With r2SCAN meta-GGA, we obtain for intermetallic Ta5Mo4Rh (P4/mmm) an average volume of tantalum atoms by Bader partitioning of 15.1 Å³, an average volume of molybdenum atoms by Bader partitioning of 17.6 Å³ and an average volume of rhodium atoms by Bader partitioning of 18.9 Å³.

With r2SCAN meta-GGA, we obtain for intermetallic Mg3Ga3Sn (Cmmm) a reflectivity at 450 nm of 64 %, a reflectivity at 550 nm of 76 %, a reflectivity at 633 nm of 82 % and a reflectivity at 650 nm of 82 %.

With r2SCAN meta-GGA, we obtain for VRhH (vanadium rhodium hydride) (P4/mmm) an E_f of -0.33 eV/atom.

With r2SCAN meta-GGA, we obtain for LaPdCu2Ga2 (Cmmm) a spectral width of the hyperbolic regime of 0.00 eV and a mean interband ε″ (800–2500 nm) of 29.

Calculations on intermetallic NbFeRuGa (F-43m) with r2SCAN meta-GGA yield an average electron effective mass of 0.57 m₀.

Calculations on ZrCoP (P21/m) with r2SCAN meta-GGA yield an interband ε2 at 3 eV of 17 and an interband ε2 at 5 eV of 11.

With r2SCAN meta-GGA, we obtain for manganese tetraboride (MnB4) (Pnnm) a normalized volume derivative of the magnetic moment, (V/M)(dM/dV) of 1.78 and a hydrostatic bulk modulus of 273 GPa. In experiments on MnB4 (monoclinic, Peierls-distorted, P21/c), the bulk modulus is 254 GPa (synchrotron powder X-ray diffraction in diamond anvil cell).

With r2SCAN meta-GGA, we obtain for intermetallic Rh5Zn (Cmmm) a CIELAB lightness of 90, an a* coordinate in CIELAB color space of 0.00, a b* value of 2 and a C* (CIELAB color) of 2.